When monoclinic CdCuAgSiS4 [Pc] is calculated with r²SCAN+rVV10, with faces that a learned potential relaxed and DFT didn't, the 5 nm particle formation energy from slabs optimized with a machine learning potential rather than DFT is -0.513 eV/atom.

When Co4Ir [I4/m] is calculated with DFT-r2SCAN, the ρ_calc is 12.06 g/cm^3, the energy relative to competing phases is 23 meV per atom, the cohesive energy (E_coh) is 5.18 eV/atom and the DOS at E_F is 0.72 per eV per atom.

We ran DFT-HSE06 on tetragonal GaAgGeSe4 [I-4] and found that its calculated energy band gap is 2.2 eV. When Ag0.5Ga0.5Ge0.5Se2 (alloy, I-42d) is measured, the band gap is 1.86 eV.

We ran DFT-r2SCAN on tetragonal Ho2Ba3O5Cl2 [I4/mmm] and found that its E_form is -3.4 eV/atom.

We ran RPBE on tetragonal Al8Fe4Ce(100) [I4/mmm] and found that its E_ads(O) from RPBE is -1.70 eV, its E_ads(N) from RPBE is -1.45 eV and its DFT-RPBE ΔΔE_ads(N − O) is 0.25 eV.

We ran r²SCAN+rVV10 on orthorhombic W4NbTa7(123) [Immm] and found that its vacuum work function is 4.9 eV.

When tetragonal CuMnZr4(101) [I422] is calculated with DFT-r2SCAN, the specific surface energy is 1.7 J/m^2.

When cubic Zn3CdS4 [P-43m] is calculated with DD-r²SCANH with spin-orbit coupling, the difference between the lowest direct and fundamental band gaps (E_dir − E_g) in DD-r2SCANH is 0.00 eV.

When rhombohedral Be4K17As8 [R-3m] (nonmagnetic calculation) is calculated with HSE06+D3, the calculated energy band gap is 0.0 eV.

When rhombohedral Zn3RuSc2 [R-3m] is calculated with r²SCAN+rVV10, the V/N is 16 Å3/atom.

When rhombohedral WBi6O12 [R-3] is calculated with DFT-r2SCAN, the V/N is 16 Å3/atom.

When tetragonal Ti15Pb16GeO48 [I4/mmm] is calculated with r²SCANh, the ρ_calc is 8.41 g/cm^3 and the energy relative to competing phases is 38 meV per atom.

When Tm2Co3Si5 [C2/c] is calculated with DFT-r2SCAN (remark: 4f moments left out; the magnetic order is undecided), the maximum magnetic moment on an individual atom is 0.55 Bohr magnetons, the saturation magnetisation μ_0M_s is 0.05 T and the absolute spin polarisation at the Fermi level is 2 %.

When the (110) surface of Hf2ZrAs [P42/n] is calculated with DFT-r2SCAN (remark: on (110), with the saddle 0.41 eV below the gas), the NH3 dissociation barrier starting from the gas-phase molecule at the r2SCAN level is 0.00 eV.

When triclinic Ga8Cu7TlO16(11-1) [P1] is calculated with DFT-r2SCAN, the specific surface energy is 0.8 J/m^2.

When tetragonal Pd3Mn2(001) [I4/mmm] is calculated with DFT-r2SCAN (remark: on (001), next to Pd), the O2 dissociation barrier starting from the gas-phase molecule at the r2SCAN level is 0.03 eV, the E_a(O2* dissociation, r2SCAN) is 0.666 eV, the energy of the O2 dissociation transition state with the r2SCAN functional is 0.03 eV and the r²SCAN co-adsorption energy of adjacent O2 fragments is -0.35 eV.

When cubic BeHg3Te4 [P-43m] is calculated with r²SCAN+rVV10, the minimum site-exchange energy of two unlike atoms is 0.02 eV.

When CsCl-type PdSc is calculated with DFT-r2SCAN, the shear modulus is 40 GPa and the Young's modulus is 107 GPa.

When rhombohedral In2Zn2Se5 [R3m] is calculated with DFT-HSE06, the calculated E_g (direct) is 0.54 eV.

We ran DFT-r2SCAN on orthorhombic Al4Tb(011) [Imma] and found that its vacuum work function is 4.3 eV.

We ran r²SCAN+U on trigonal NiSrTeO6 [P312] and found that its specific capacity Q at full Li insertion is 71 mAh/g.

We ran r²SCAN-L on rhombohedral Hf4CN3 [R-3m] and found that its V/N is 12 Å3/atom.

When the (110) surface of Zn2As2O7 [C2/m] is calculated with DFT-r2SCAN (remark: on (110), next to O and Zn), the E_a(H2* dissociation, r2SCAN) is 0.85 eV, the H2 dissociation barrier starting from the gas-phase molecule at the r2SCAN level is 0.729 eV, the r²SCAN co-adsorption energy of adjacent H2 fragments is 0.54 eV and the energy of the H2 dissociation transition state with the r2SCAN functional is 0.73 eV.

When orthorhombic AlEr2Te [Cmcm] (temperature: 300) is calculated with Boltzmann equation in r²SCAN (remark: without scattering by electrons; metallic, and in good metals electrons carry most of the heat; the lattice part leaves out scattering by electrons, so may be too high), the average κ_L at room temperature (BTE, r2SCAN) is 6.92 W/mK, the lattice contribution to the thermal conductivity along the least conducting axis at room temperature, calculated by solving the BTE with the r²SCAN functional is 3.81 W/mK and the highest-to-lowest directional ratio of lattice thermal conductivity κ_l at room temperature obtained by solving the BTE with r2SCAN force constants is 2.26.

When Cu2TeCl2 [R3] is calculated with r²SCAN+rVV10, the ρ_calc is 4.20 g/cm^3, the energy relative to competing phases is 71 meV per atom and the cohesive energy (E_coh) is 3.14 eV/atom.

When tetragonal LaRbSe4(111) [P4/nbm] is calculated with r²SCAN+rVV10, the specific surface energy is 0.5 J/m^2.

When rhombohedral Au7MgBa12(11-20) [R-3] is calculated with DFT-r2SCAN, the specific surface energy is 0.4 J/m^2.

When a neutral vacancy on the O sublattice in orthorhombic dibarium silicate [Pnma] is calculated with DFT-r2SCAN, the net magnetic moment of the vacancy supercell relative to the pristine supercell is 0.00 Bohr magnetons.

We ran DFT-r2SCAN on cubic Pd5S8 [F-43m] and found that its total magnetic moment per atom is 0.0 μB per atom.

When monoclinic Y4Se5S(100) [C2/m] is calculated with r²SCAN+rVV10, the specific surface energy is 0.6 J/m^2.

We ran DFT-r2SCAN on Ta2Te [P4/nmm] and found that its E_form is -0.2 eV/atom.

We ran r²SCAN+rVV10 on B1 sodium bromide and found that its ρ_calc is 3.33 g/cm^3 and its cohesive energy (E_coh) is 3.11 eV/atom. In the lab, it shows a density of 3.213 g/cm³ (273 K) and a cohesive energy of 139.5 kcal/mol (298 K).